With PET-OMATPES (a learned potential that was trained on r²SCAN), at its own relaxed structure and not DFT's, we obtain for D024 Pd3Ti a mean atomic volume of 14.8 Å³ per atom. In experiments on Pd3Ti (Pm-3m), the volume is 13.94 Å³/atom (diffraction).

With revPBE+D3, we obtain for NaInTe2 (I4/mcm) a mean atomic volume of 29.1 Å³ per atom. In the lab, it shows a volume of 31.53 Å³/atom (diffraction).

With r²SCAN, we obtain for α-iron(II) orthosilicate a mean atomic volume of 10.9 Å³ per atom. In the lab, it shows a volume of 10.96 Å³/atom (296 K, diffraction).

With r²SCAN0, we obtain for rutile nickelous fluoride a mean atomic volume of 10.9 Å³ per atom. As measured, it has a volume of 11.11 Å³/atom (diffraction).

Calculations on praseodymium hexaboride (PrB6) (Pm-3m, #221) with r²SCAN yield a mean atomic volume of 10.1 Å³ per atom. Experiment gives PrB6 (Pm-3m) a volume of 10.00 Å³/atom (diffraction).

With BLYP, we obtain for red bronze KMo3O9 (remark: it relaxed far from the starting structure) a mean atomic volume of 15.6 Å³ per atom. Experiment gives KMo3O9 (C2/m) a volume of 13.59 Å³/atom (diffraction).

Calculations on cubic trisilver phosphate with LAK yield a mean atomic volume of 14.3 Å³ per atom. When Ag3PO4 (P-43n) is measured, the volume is 13.68 Å³/atom (diffraction).

Calculations on LaPt (Cmcm) with vdW-DF3-opt2 yield a mean atomic volume of 24.9 Å³ per atom.

With PBE, we obtain for Cs3Nb2AsSe11 (Cc) a mean atomic volume of 34.5 Å³ per atom. In the lab, Cs3Nb2AsSe11 (Cc) shows a volume of 31.08 Å³/atom (diffraction).

With r²SCAN0, we obtain for CeVO4 (I41/amd) a mean atomic volume of 14.6 Å³ per atom. As measured, it has a volume of 14.83 Å³/atom (diffraction).

With PBEsol, at 300 K with vibrations, on the crystal relaxed again in that, we obtain for dicalcium ferrite (Ca2Fe2O5) (Pnma, #62) a mean atomic volume of 12.2 Å³ per atom. Experimentally, it has a volume of 12.38 Å³/atom (diffraction).

Calculations on filled skutterudite P12PrRu4 with PBE+D3 yield a mean atomic volume of 15.2 Å³ per atom.

Calculations on titanium aluminium carbide 312 MAX phase with r²SCAN0 yield a mean atomic volume of 12.4 Å³ per atom.

Calculations on pyrite-type silicon diarsenide with HSE06 yield a mean atomic volume of 18.2 Å³ per atom. Experiment gives it a volume of 18.21 Å³/atom (diffraction).

With HSE06+D3, we obtain for CaV2O6 (C2/m) a mean atomic volume of 13.4 Å³ per atom.

With rev-vdW-DF2, we obtain for Ni2SiO4 (Fd-3m) a mean atomic volume of 9.4 Å³ per atom. In the lab, Ni2SiO4 (Fd-3m) shows a volume of 9.30 Å³/atom (296 K, diffraction).

Calculations on Cr3Si-type triniobium aluminide with MACE-MPA-0 (a learned potential that was trained on PBE), at its own relaxed structure and not DFT's yield a mean atomic volume of 17.6 Å³ per atom.

Calculations on In2Te3 (Imm2) with RPBE yield a mean atomic volume of 42.0 Å³ per atom. Experiment gives In2Te3 (F-43m) a volume of 35.18 Å³/atom (diffraction).

Calculations on caesium antimony iodide (Cs3Sb2I9) (P-3m1, #164) with RPBE yield a mean atomic volume of 57.0 Å³ per atom. Experimentally, it has a volume of 45.73 Å³/atom (diffraction).

Calculations on CsDyTe3Zn (Cmcm, #63) with AM05 yield a mean atomic volume of 36.2 Å³ per atom. When it is measured, the volume is 35.46 Å³/atom (153 K, diffraction).

Calculations on Ag2Lu (I4/mmm, #139) with r²SCAN yield a mean atomic volume of 20.1 Å³ per atom.

Calculations on trilead tetraoxide (Pb3O4) (P42/mbc, #135) with r²SCAN yield a mean atomic volume of 18.8 Å³ per atom. In experiments on it, the volume is 18.20 Å³/atom (293 K, diffraction).

Calculations on AsK3S11Ta2 (Cc, #9) with BLYP (remark: it relaxed far from the starting structure) yield a mean atomic volume of 29.5 Å³ per atom. In experiments on it, the volume is 24.22 Å³/atom (100 K, diffraction).

With HSEsol, we obtain for NaSb (P21/c) a mean atomic volume of 29.0 Å³ per atom. Measurements on it find a volume of 29.80 Å³/atom (diffraction).